Calculated properties

The (10-10) surface of layered hexagonal AlN in P63/mmc (17.2 Å film) was studied in MS2, where its ionization potential equals 4.6 eV. In the lab, AlN (P63mc) shows an ionisation energy of 9.5 eV (air-exposed epitaxial film, unchanged after sputter and anneal, synchrotron ARUPS).

The (110) surface of CoNi2Cu in Pmm2 (8.0 Å film) was studied in GGA-PBEsol, where its density of states within about 0.2 eV of the Fermi level equals 1.225 states/eV per atom, its spin polarisation near the Fermi level equals -73.58 % and its largest spin moment on one atom equals 1.764 μB.

Sc3AlIn2N6 in #12 was studied in mBJ, where its electron effective mass equals 0.61 m_e.

InSbTe3 in #160 was studied in optB88-vdW (remark: doubtful), where its density of states within about 0.2 eV of the Fermi level equals 0.170 states/eV per atom.

Within GGA-PBEsol, the (010) surface of Ir3Pt in Pmmn (5.8 Å film) is found to have a mean distance to the nearest neighbour of 2.656 Å, a distance between the film's outermost nuclei of 3.787 Å and a shortest distance between two atoms of 2.630 Å.

Within PBEsol+D3(BJ), the (100) surface of InGaP2 in Pmn21 (6.0 Å film) (remark: doubtful: it includes the strain energy of another functional's geometry) is found to have a surface energy of 1.1 J/m2.

A 2D sheet of LiNH2O3 in #14 (1 layer) was studied in rev-vdW-DF2, where its cleavage energy equals 0.6 J/m2.

Within GGA-PBE, a (1 1 0)-oriented surface of Mg2CdZnO4 in #99 (11.1 Å film) is found to have an ionization potential of 4.7 eV.

Within GGA-PBE, Pb substituting for In (next to 4 Sb) in In2Ga4AsSb5 in Pm (1 in 4) is found to have a density of states within about 0.4 eV of the Fermi level of 0.139 states/eV per atom.

Within PBE0@PBE, a (10-10)-oriented surface of lonsdaleite (carbon) (4.4 Å film, hydrogen-capped) is found to have a computed band gap of 4.1 eV. Experiment gives bulk C (phase not stated) a band gap of 5.2 eV.

Within SevenNet-l3i5+D3(BJ) (machine-learned potential), the (100) surface of LiBeP in P4/nmm (7.2 Å film) is found to have a surface energy of 1.2 J/m2.

A (0 0 1)-oriented surface of orthorhombic YTiO3 (10.4 Å film) was studied in GGA-PBEsol, where its work function equals 3.1 eV.

B1 rubidium fluoride was studied in GGA-PBEsol, where its computed smallest direct gap equals 5.664 eV. In experiments on it, the band gap is 10.3 eV.

Within GGA-PBEsol, Pb4SnS2Te3 in #166 is found to have a bulk modulus of 51 GPa.

Within GGA-PBE, S at the N position (S_{N}) (site 6 of 8) in GeSi2N4 in #6 (1 in 16) is found to have a lattice constant a of 7.688 Å, a lattice constant b of 2.978 Å, a lattice constant c of 8.022 Å, a mean distance from the doped site to its 3 nearest neighbours of 2.302 Å and a change in volume per atom of 0.965 %.

CdZnSSe in #156 was studied in PBE+D3, where its computed widest gap near the Fermi level equals 0.695 eV and its computed gap between filled and empty levels equals 0.695 eV. Measurements on Cd0.5Zn0.5S0.5Se0.5 (wurtzite, P63mc) find a band gap of 2.43 eV (film, 300 K, optical transmission).

Within PET-OMAD-S (machine-learned potential), Rb2Se3 in #36 is found to have a formation energy of -0.8 eV/atom.

Within HSE06@PBE, defect chalcopyrite CdGa2S4 in I-4 is found to have a computed widest gap near the Fermi level of 3.176 eV and a computed gap between filled and empty levels of 3.176 eV. Experimentally, it has a band gap of 3.44 eV (298 K, direct; nature of gap disputed, absorption).

Within GGA-PBE, a neutral vacant N site (Va_{N}) (site 4 of 4) in alpha-germanium nitride (28-atom cell) is found to have a computed widest gap near the Fermi level of 1.293 eV and a computed gap between filled and empty levels of 0.000 eV.

Within LAK, a neutral As vacancy in SbAs in R3m (32-atom cell, As-rich) (remark: doubtful: it includes the strain energy of another functional's geometry) is found to have a formation energy of 1.1 eV.

Ga at the Zn position (Ga_{Zn}) in PdZnAl4 in #97 (1 in 4) was studied in GGA-PBE, where its lattice constant a equals 6.224 Å, its lattice constant c equals 5.069 Å, its mean distance from the doped site to its 10 nearest neighbours equals 2.676 Å and its change in volume per atom equals 0.526 %.

A (11-20)-oriented surface of NbVN2 in #156 (9.2 Å film) was studied in MACE-MPA-0 (machine-learned potential), where its surface energy equals 1.2 J/m2.

VSSe in P3m1 was studied in LDA, where its density of states within about 0.2 eV of the Fermi level equals 0.786 states/eV per atom and its mean Fermi velocity equals 2.991 10⁵ m/s.

Within GGA-PBE, a (11-20)-oriented surface of wurtzite indium nitride (3.6 Å film) is found to have a surface energy of 1.0 J/m2.

CeOS in #156 was studied in MACE-MPA-0+D3(BJ) (machine-learned potential) (remark: without LO-TO splitting), where its highest zone-center phonon equals 380 cm-1.

Within LDA, a (0 0 1)-oriented surface of stishovite (silica) in #136 (6.7 Å film) is found to have an ionization potential of 7.1 eV. Measurements on SiO2 (amorphous) find an ionisation energy of 9.4 eV.

Within GGA-PBEsol, a neutral Ge vacancy in GeSiO4 in Cmmm (24-atom cell, from the pure elements) (remark: doubtful: the cell isn't fully relaxed) is found to have a formation energy of 11.1 eV.

Within PBE+D3(BJ), Sn substituting for Zn (site 3 of 4) in MgZnO2 in P3m1 (1 in 12) is found to have a computed widest gap near the Fermi level of 1.032 eV and a computed gap between filled and empty levels of 1.032 eV. Measurements on Mg0.5Zn0.5O (alloy) find a band gap of 4.5 eV (film, metastable solid solution).

A (1 1 1)-oriented surface of CaF2-type cobalt disilicide (12.4 Å film) was studied in LDA, where its work function equals 5.2 eV. As measured, CoSi2 (Fm-3m) has a work function of 4.77 eV (photoemission in ultrahigh vacuum).

Within LDA, ZrSeTe in P3m1 is found to have a volume of 26 Å³/atom.

Sn3Ge5 in Pmc21 was studied in GGA-PBEsol, where its density of states within about 0.4 eV of the Fermi level equals 0.089 states/eV per atom.

TaNb2P3 in #5 was studied in GGA-PBEsol (remark: doubtful: it includes the strain energy of another functional's geometry), where its formation energy equals -1.1 eV/atom.